Simulation summary

Sc3As2Bi (P63/mmc); MACE-MPA-0 (machine-learned potential); lowest optical phonon at the zone centre (negative if imaginary): 44.11 cm⁻¹
ZrCo7 (Fm-3m); PBEsol; lowest optical phonon at the zone centre (negative if imaginary): 74.76 cm⁻¹
La₂Rh₄IrAs₃ (No. 115); r²SCAN; lowest optical phonon at the zone centre (negative if imaginary): 26.69 cm⁻¹
lutetium trifluoride (LuF₃) (No. 221), -1.2% uniaxial strain along [001]; PBEsol; lowest optical phonon at the zone centre (negative if imaginary): 79.23 cm⁻¹; mean electronic relative permittivity: 2.037; long-wavelength refractive index (mean over directions): 1.427; birefringence (extraordinary less ordinary index): -0.001; vs expt.: unstrained LuF3 (Pnma): electronic permittivity 2.529 (along a, 295 K, polarized infrared reflectance), refractive index 1.525 (at 589 nm, only one index listed)
ordered In₀.₅Al₀.₅As (No. 156); PET-OMAD-S (machine-learned potential); lowest optical phonon at the zone centre (negative if imaginary): 51.15 cm⁻¹
TaRu₄Au (No. 216); r²SCAN; lowest optical phonon at the zone centre (negative if imaginary): -52.64 cm⁻¹
Al₂NbW₅ (No. 65); PBEsol; lowest optical phonon at the zone centre (negative if imaginary): 46.69 cm⁻¹
potassium magnesium phosphate (KMgPO₄) (No. 14); r²SCAN; lowest optical phonon at the zone centre (negative if imaginary): 43.47 cm⁻¹; mean electronic relative permittivity: 2.268; long-wavelength refractive index (mean over directions): 1.506
chloranil (C₆Cl₄O₂); rVV10; lowest optical phonon at the zone centre (negative if imaginary): 19.15 cm⁻¹
Ag₇Ni₂ (No. 69); PET-OMat-S (machine-learned potential); lowest optical phonon at the zone centre (negative if imaginary): 71.04 cm⁻¹
CrMnAl₂ (No. 123); HSEsol (remark: doubtful); lowest optical phonon at the zone centre (negative if imaginary): 161.3 cm⁻¹
Mn₁₄VCo (No. 123); MACE-MPA-0 (machine-learned potential); lowest optical phonon at the zone centre (negative if imaginary): -35.05 cm⁻¹